Crystal; Space group; Method; Remark; Result; lab value
BaZnAl₃; I4mm; r2SCAN meta-GGA; -; "Ba-site V_zz 3.65 ×10²¹ V/m²; (V_xx − V_yy)/V_zz at the Ba site 0.00; Ba quadrupolar coupling constant C_Q (absolute value) 20.8 MHz; highest-frequency Ba NQR line 10.4 MHz; Zn-site V_zz -1.02 ×10²¹ V/m²; (V_xx − V_yy)/V_zz at the Zn site 0.00"; -
InTe; P6₃/mmc; GW (G0W0 from r²SCAN); -; calculated energy gap 1.26 eV; InTe (P63/mmc): band gap 1.8 eV (film, 2 layers, scanning tunnelling spectroscopy)
MgIn₅Ga₄; P4/mmm; r2SCAN meta-GGA; elastically unstable; "C11 38.3 GPa; C12 56.8 GPa; C13 43.7 GPa; C33 53.1 GPa; C44 1.0 GPa; C66 16.1 GPa"; -
AgMg₂InTe₄; I4̄2m; r²SCAN+rVV10 shifted to the HSE06 gap; -; "calculated optical absorption onset relative to E_g 0.02 eV; lowest photon energy with direct absorption coefficient α_dir ≥ 10 μm⁻¹ 2.69 eV; optical absorption coefficient for vertical transitions at a wavelength of 589 nm 1.6 per μm; photovoltaic efficiency limit of a 0.5 μm film from direct optical transitions 20.5 %"; -
VRh₂Zn; P4/mmm; r2SCAN meta-GGA; -; "interband contribution to ε_2 at 0.5 eV 60; interband contribution to ε_2 at 0.75 eV 46; interband contribution to ε_2 at 1 eV 42; interband contribution to ε_2 at 1.25 eV 33; interband contribution to ε_2 at 1.5 eV 31; interband contribution to ε_2 at 2 eV 35"; -
Ba₅PtN; C2/c; r2SCAN meta-GGA; -; "N-site V_zz 0.65 ×10²¹ V/m²; (V_xx − V_yy)/V_zz at the N site 0.56; N quadrupolar coupling constant C_Q (absolute value) 0.323 MHz; highest-frequency N NQR line 0.288 MHz"; -
C10H16O4; P21; r²SCAN+rVV10 shifted to the HSE06 gap; -; "lowest photon energy with direct absorption coefficient α_dir ≥ 1 μm⁻¹ 6.08 eV; calculated optical absorption onset relative to E_g 0.11 eV; lowest photon energy with direct absorption coefficient α_dir ≥ 10 μm⁻¹ 7.35 eV; optical absorption coefficient for vertical transitions at a wavelength of 589 nm 0.00 per μm; photovoltaic efficiency limit of a 0.5 μm film from direct optical transitions 0.0 %"; -
TlLuMnSe3; Cmcm; HSE06 hybrid DFT; -; "calculated lowest direct bandgap 2.60 eV; calculated E_g (with SOC) 2.35 eV"; -